DFT results

r2SCAN with independent particles and HSE06's gap gives Y3Al5O12 garnet (geometry optimized with r2SCAN) an electronic permittivity of 3.21. When it is measured, the electronic permittivity is 3.5 (garnet).

r2SCAN+U gives layered LiCoO2 (space group R-3m) (remark: the highest of several in any direction) a LO phonon at Γ of 712 cm⁻¹.

LDA gives Pb2MnO4 (space group P-42_1c, no. 114) (remark: in its own antiferromagnetic order) a net magnetic moment of 0.00 μB/atom.

HSE06 gives Bi6Cu3S10I (space group Pnma, no. 62) (geometry optimized with r2SCAN) a calculated band gap of 1.38 eV.

PBE0 gives CaI2 (space group P-3m1) a lattice constant a of 4.535 Å and a lattice constant c of 7.710 Å. Experimentally, it has a = 4.48 Å (CdI2 type).

PBEsol predicts that GdNi (space group Cmcm, no. 63) has a lattice constant a of 3.688 Å, a lattice constant b of 10.114 Å and a lattice constant c of 4.172 Å. Experiment gives it a = 3.764, b = 10.329, c = 4.242 Å (diffraction, on the paper's own axes).

PBE+U, Reuss's bound, as under hydrostatic pressure predicts that 1T-VSe2 has a bulk modulus of 3 GPa. Experimentally, it has a bulk modulus of 46.5 GPa (1T trigonal, 300 K, high-pressure powder x-ray diffraction).

BLYP gives chalcopyrite CuGaS2 (space group I-42d) (remark: the highest polar mode's) a TO phonon at Γ of 315 cm⁻¹.